{"compound": "orthorhombic ZrCoGa2Al3 (100)", "space_group": "Cmmm", "system": "spin polarization neglected", "method": "r2SCAN", "surface energy σ [J m⁻²]": 1.56}
{"compound": "hexagonal Ti3Ga2N2", "space_group": "P6_3/mmc", "method": "r2SCAN", "cell volume per atom [Å^3/atom]": 12.8}
{"compound": "orthorhombic tin(II) oxide", "space_group": "Pca2_1", "method": "r2SCAN+rVV10", "magnetization M [Bohr magnetons per atom]": 0.00}
{"compound": "orthorhombic Ti3InGa2", "space_group": "Pmma", "method": "r2SCAN", "density [g/cm3]": 6.61, "formation energy with respect to competing phases [meV/atom]": 42, "E_coh [eV atom⁻¹]": 4.10, "electronic density of states at the Fermi level N(E_F) [per eV per atom]": 0.53}
{"compound": "monoclinic lithium manganese dioxide", "space_group": "P2_1/c", "method": "r2SCAN+U", "formation enthalpy [eV atom⁻¹]": -2.18, "measured": "LiMnO2 (Pmmn): formation enthalpy -839.4 kJ/mol (powder, 300 K)"}
{"compound": "zincblende Ge0.5Si0.5", "space_group": "F-43m", "method": "QSGW with the vertex", "vertex-corrected QSGW band gap [eV]": 1.26, "smallest direct gap in vertex-corrected quasiparticle self-consistent GW [eV]": 2.58, "measured": "Ge0.5Si0.5 (alloy, amorphous): optical gap 1.43 eV (film, hydrogenated a-Si,Ge:H, about 50 at.% Ge, magnetron sputtered, Tauc plot)"}
{"compound": "NaH2S3", "space_group": "P1", "method": "r2SCAN+rVV10", "formation enthalpy [eV atom⁻¹]": -0.42}
{"compound": "triclinic CsSbSe2", "space_group": "P-1", "method": "an optimally tuned hybrid (PBE-based, with a spin-orbit correction)", "offset of the lowest direct gap above the band gap, calculated with the optimally tuned hybrid [eV]": 0.06}
{"compound": "BaSrAlTaO6", "space_group": "F-43m", "system": "(100) surface", "method": "r2SCAN", "surface energy σ [J m⁻²]": 1.33}
{"compound": "ScTaFe4", "space_group": "P-6m2", "system": "(0001) surface", "method": "r2SCAN", "surface energy σ [J m⁻²]": 2.33}
{"compound": "TiS5", "space_group": "Cmcm", "method": "r2SCAN+rVV10", "density [g/cm3]": 2.84, "formation energy with respect to competing phases [meV/atom]": 103, "E_coh [eV atom⁻¹]": 4.05, "electronic density of states at the Fermi level N(E_F) [per eV per atom]": 0.00}
{"compound": "Ti3VO6", "space_group": "Pc", "system": "neutral O vacancy", "method": "r2SCAN", "total magnetic moment change ΔM upon vacancy formation [μ_B]": -0.06}
{"compound": "monoclinic Ni5Zn3In2", "space_group": "C2/m", "method": "r2SCAN", "remark": "the magnetic order is undecided", "magnetization M [Bohr magnetons per atom]": 0.07}
{"compound": "monoclinic ordered Ge0.5Si1.5HBr", "space_group": "Pm", "method": "r2SCAN+rVV10", "shear elastic modulus [GPa]": 17, "Young's modulus [GPa]": 43}
{"compound": "tetragonal Zr7AgGa2", "space_group": "P4/mmm", "method": "r2SCAN", "cell volume per atom [Å^3/atom]": 20.4}
{"compound": "tetragonal Mg4Zn2As2Te3", "space_group": "I-4m2", "method": "r2SCAN+rVV10", "cell volume per atom [Å^3/atom]": 27.5}
{"compound": "monoclinic arsenious oxide", "space_group": "Cc", "method": "r2SCAN", "cell volume per atom [Å^3/atom]": 17.0, "measured": "As2O3 (P21/c): volume 15.41 Å³/atom (diffraction)"}
{"compound": "trigonal In2Ga3O6(AsO4)", "space_group": "P-3", "method": "r2SCAN+rVV10", "magnetization M [Bohr magnetons per atom]": 0.00}
{"compound": "cubic PdSi2", "space_group": "Pa-3", "method": "r2SCAN", "formation enthalpy [eV atom⁻¹]": 0.04}
{"compound": "orthorhombic SrCaCoAlO5", "space_group": "P2_12_12_1", "method": "r2SCAN", "cell volume per atom [Å^3/atom]": 12.5}
{"compound": "orthorhombic Zn15PdTe15", "space_group": "Pmn2_1", "method": "r2SCAN", "K_0 [GPa]": 50}
{"compound": "Cu2HgZn5Al2Te10", "space_group": "C2", "method": "a fit to the RPA's screening (on r2SCAN's bands)", "screening parameter μ [Å⁻¹]": 1.16}
{"compound": "orthorhombic Ca2HfO4", "space_group": "Pbam", "method": "r2SCAN", "formation enthalpy [eV atom⁻¹]": -3.55}
{"compound": "hexagonal Hf3CoCu3Si2", "space_group": "P-62m", "system": "face: (0 0 1)", "method": "a learned potential, on slabs that it relaxed and DFT didn't", "area-weighted surface energy of the Wulff shape (MLIP-relaxed slabs, no DFT relaxation) [J m⁻²]": 2.25, "Wulff area fraction of the main facet family from slabs relaxed with a machine-learning potential but not with DFT [%]": 49, "flatness of the equilibrium crystal shape from slabs relaxed with a machine-learning potential rather than DFT": 1, "Wulff shape elongation (MLIP-relaxed slabs, no DFT relaxation)": 1.06, "sphericity of the equilibrium crystal shape from slabs relaxed with a machine-learning potential rather than DFT": 0.96, "A({001})/A_total in the Wulff construction (slabs relaxed by MLIP only, not DFT) [%]": 2}